DFT results

Measurements on GeSe (Pnma) find a volume of 22.57 Å³/atom (diffraction).
Q: What does GGA-PBE give for rock-salt GeSe (Fm-3m)?
A: The cell volume per atom is 22.6 Å³ per atom.

Task: estimate the GGA-PBE result for ScInGa2O6 (Cm) (+1% equibiaxial strain in (001)).
Answer: longest O–neighbour distance in the first coordination sphere 2.252 angstrom and lattice strain perpendicular to the (001) planes -0.787 %

Task: estimate the r²SCAN result for Y2PbTiO6 (R32).
Answer: hole conductivity effective mass (directional harmonic mean) 4.118 m0

Task: estimate the GGA-PBEsol result for Li8PtO6 (R-3) (at 2.5 GPa).
Answer: hole conductivity effective mass (directional harmonic mean) 2.426 m0

Task: estimate the GGA-PBE result for Cs2PbO3 (Cmcm) (remark: doubtful: it includes the strain energy of another functional's geometry).
Answer: formation energy per atom -1.21 eV/atom

Task: estimate the SevenNet-l3i5 (machine-learned potential) result for NbMoCo6 (P-6m2).
Answer: formation energy per atom -0.15 eV/atom

Task: estimate the GGA-PBEsol result for CsKY2Cd2N4 (I-42m) (-1.6% equibiaxial strain in (001)).
Answer: a 5.803 angstrom, cell parameter along the c axis 13.34 angstrom, ρ_calc 4.660 g/cm³, mean nearest-neighbour distance 2.427 angstrom, minimum first-shell coordination distance d_min of K 3.077 angstrom and longest K–neighbour distance in the first coordination sphere 3.273 angstrom

In the lab, AlTaO4 (C2/m) shows a volume of 11.73 Å³/atom (diffraction).
Task: estimate the PET-MAD-S 1.6+D3(BJ) (machine-learned potential) result for AlTaO4 (C2/m).
Answer: cell volume per atom 11.7 Å³ per atom

Q: What does EAM (force field) give for TiTaAl2 (P2/m) (remark: without LO-TO splitting)?
A: The highest phonon wavenumber at q = 0 (without LO–TO splitting) is 282 cm⁻¹.

Q: What does PET-MAD-S 1.6 (machine-learned potential) give for Y2GaScN4 (P3m1) (at 3 GPa)?
A: The cell volume per atom is 14.9 Å³ per atom.

Q: What does GGA-PBEsol give for BaHfO2Cl2 (P4mm)?
A: The a is 3.754 angstrom, the cell parameter along the c axis is 7.972 angstrom, the ρ_calc is 6.190 g/cm³ and the mean nearest-neighbour distance is 2.477 angstrom.

Task: estimate the CHGNet 0.3.0+D3(BJ) (machine-learned potential) result for GaAl2P2As (Imm2) (applied [001]–[100] shear of +3%).
Answer: ΔE vs. the undeformed cell 0.926 meV/atom and τ_shear 0.355 GPa

Q: What does vdW-DF give for Sr3HfTi2O9 (P4/mmm) (at 5 GPa)?
A: The calculated energy gap is 1.93 eV.

Task: estimate the SevenNet-l3i5 (machine-learned potential) result for MnFePt6 (P4/mmm).
Answer: K0 211 GPa

Task: estimate the GGA-PBEsol result for Ge9Si7 (Pm).
Answer: formation energy per atom 0.02 eV/atom

Q: What does SevenNet-0 (machine-learned potential) give for CuAl (R-3m)?
A: The second-order elastic constant C44 is 41.70 GPa, the ν_VRH is 0.369, the aggregate compressional wave velocity VP is 5.250 km s⁻¹, the polycrystalline transverse sound velocity is 2.393 km s⁻¹ and the ΘD (elastic) is 335.4 K.